Calculated properties

NbCrGe (space group P-62m) (+4.5% uniaxial strain along [0001]) was studied in PET-MAD-S 1.6 (machine-learned potential), where its volume equals 14.9 Å³ per atom.
Within DFT (PBE), MnTiAsP (space group P3m1) is found to have a volume of 15.6 Å³ per atom.
Pb4Nb2O9 (space group P-3m1) (P = 2 GPa) was studied in DFT (PBE), where its volume equals 16.0 Å³ per atom.
Within MACE-MPA-0 (machine-learned potential), Cd2ZnSSe2 (space group Cm) is found to have a volume of 26.6 Å³ per atom.
Measurements on WP2 (Cmc21) find a volume of 14.64 Å³/atom (diffraction). Within PET-OMAD-S (machine-learned potential), beta-WP2 is found to have a volume of 14.5 Å³ per atom.
Li4SrSe2I2 (space group P4/mmm) (-2% uniaxial strain parallel to [110]) was studied in PET-OMAD-S (machine-learned potential), where its volume equals 27.0 Å³ per atom.
K2FI (space group P4/mmm) (P = 1 GPa) was studied in PET-OMat-S (machine-learned potential), where its volume equals 28.0 Å³ per atom.
Within DFT (PBEsol), Mn3SnC (space group Pm-3m) (under biaxial strain of -2.4% in the (111) plane) is found to have a volume of 11.0 Å³ per atom.
Within DFT (PBE), TaNbP2 (space group Cm) (at 12 GPa) is found to have a volume of 15.1 Å³ per atom.
Fe3CoNi2 (space group P4/mmm) was studied in SevenNet-0 (machine-learned potential), where its volume equals 11.3 Å³ per atom.
Experiment gives Pr2NiO4 (Cmce) a volume of 13.16 Å³/atom (diffraction). Pr2NiO4 (space group I4/mmm) was studied in DFT (PBEsol), where its volume equals 12.5 Å³ per atom.
LaYAl2O6 (space group I-42m) (under biaxial strain of +0.8% in the (001) plane) was studied in MACE-MPA-0 (machine-learned potential), where its volume equals 10.9 Å³ per atom.